First-principles data

At the WC level, an isolated sheet of SeTeW shows a reciprocal of the direction-averaged inverse hole effective mass of 0.546 m0. At the PBE+D3(BJ) level, ReS₃TeW in P3m1 shows a mass density of 8.826 g cm⁻³, an average nearest-neighbour interatomic distance of 2.458 Å, a lattice parameter a of 3.175 Å, a c-axis lattice parameter of 12.79 Å and a mean distance between the tungsten site and the 6 closest atoms of 2.413 Å. According to PBE+U, O₂Sn in P4₂/nmc has a conduction-band effective mass of 0.14 m0. As measured, O2Sn (P42/mnm) has an electron mass of 0.3 m_e (density-of-states). According to MACE-MPA-0+D3(BJ) (machine-learned potential), tetragonal Ruddlesden-Popper Hf₂O₇Sr₃ (+1.6% biaxial strain in (001), no Poisson relaxation) has a strain energy of 7.916 meV atom⁻¹ and an average of the two in-plane principal stresses (tension taken as positive) of 5.164 GPa. According to r2SCAN, Al₂NbO₈Ta in Pnc2 (under biaxial strain of +1.5% in the (100) plane) has a lattice parameter a of 4.700 Å, a b-axis lattice constant of 4.544 Å, a c-axis lattice parameter of 11.46 Å, a mass density of 6.183 g cm⁻³, an average nearest-neighbour interatomic distance of 1.888 Å and a minimum first-shell coordination distance d_min of Al of 1.873 Å. At the PET-OMAD-S (machine-learned potential) level, AlAs₂Ga₂Sb in P3m1 shows a mean atomic volume of 24.8 Å3/atom. At the PBE+D2 level, CdCl₂ in P-4m2 (remark: doubtful: it includes the strain energy of another functional's geometry) shows a formation enthalpy of -1.03 eV/atom. In experiments on CdCl2 (R-3m), the formation enthalpy is -391.5 kJ/mol (298 K). According to PBEsol, KLi₄NbO₅ in P-1 (under biaxial strain of +3% in the (001) plane) (remark: doubtful) has a conduction-band effective mass of 3.55 m0. According to PBEsol, AlAsGa₃P₃ in R3m has a conduction-band effective mass of 0.33 m0. According to PET-OMAD-S (machine-learned potential), pyrochlore-type In₂O₇Si₂ (6 GPa) has a mean atomic volume of 9.4 Å3/atom. When In2O7Si2 (C2/m) at ambient pressure is measured, the volume is 11.89 Å³/atom (300 K, diffraction). According to PBE, B₂InP₃ in R3 (under biaxial strain of +2% in the (11-20) plane) has a mean atomic volume of 16.7 Å3/atom. According to optB88-vdW, Cd₄SSeTe₂ in Pm (remark: doubtful) has a G_Hill of 11.15 GPa, a Young's modulus E in the Hill approximation of 30.72 GPa, a ν_VRH of 0.378, an aggregate compressional wave velocity VP of 3.286 km s⁻¹, a transverse wave speed cT in a polycrystalline solid of 1.456 km s⁻¹ and a Debye temperature ΘD from the average sound velocity of 153.8 K. According to PBE, AuPdSn₂ in P-31m (4 GPa) has a mean atomic volume of 21.4 Å3/atom. According to LDA, InScO3 in P63/mmc has a formation enthalpy of -3.01 eV/atom. According to PET-OMat-S (machine-learned potential), Ag2GeWSe6 in R3 has a formation enthalpy of -0.12 eV/atom. According to PBE, Mn3Ge in Pm-3m has a mean atomic volume of 12.1 Å3/atom. According to r2SCAN, CoNiRuSi₆ in P3m1 has a DOS within ~0.2 eV of EF of 0.347 states/eV per atom. According to rSCAN, Sn6Ge3Si in R3m (+1.6% biaxial strain in the (0001) plane, other dimensions held) has a DOS within ~0.2 eV of EF of 0.120 states/eV per atom. According to PBE, SiO2 in P6222 (+3% biaxial strain in the (0001) plane, other dimensions held) has an average of the two in-plane principal stresses (tension taken as positive) of 7.963 GPa. At the WC level, BaHgTe2 in R-3m shows a mean atomic volume of 34.5 Å3/atom. At the PBEsol level, MgZn3O4 in Pm shows a minimum first-shell coordination distance d_min of O of 1.960 Å and a longest O–neighbour distance in the first coordination sphere of 1.991 Å. At the HSE06 level, AlGaInP₃ in P3m1 shows a calculated band-gap energy of 1.91 eV. At the HSE06@PBE level, MgO₂Sn in P4/nmm shows a calculated band-gap energy of 2.11 eV. At the MACE-MPA-0 (machine-learned potential) level, BaAl2ZrO6 in P4/mmm (at 5 GPa) shows a mean atomic volume of 10.6 Å3/atom.